{"formula": "ordered NbSe0.5S0.5", "sg": "Pmm2", "case": "3/3 SL", "xc": "SOGGA", "ΔE_f [eV atom⁻¹]": -0.90}
{"formula": "AsSbSe2U2", "sg": "P-4m2", "case": "1/1 SL", "xc": "SevenNet-0 (machine-learned potential)", "ΔE_f [eV atom⁻¹]": -0.93}
{"formula": "3R-molybdenum(IV) sulfide", "sg": "R3m", "xc": "RPA@r2SCAN", "ΔE_f [eV atom⁻¹]": -1.04, "experiment": "MoS2 (P63/mmc): formation enthalpy = -276 kJ/mol"}
{"formula": "GaOTi2", "sg": "P63/mmc", "xc": "r2SCAN+D3(BJ)", "ΔE_f [eV atom⁻¹]": -1.64}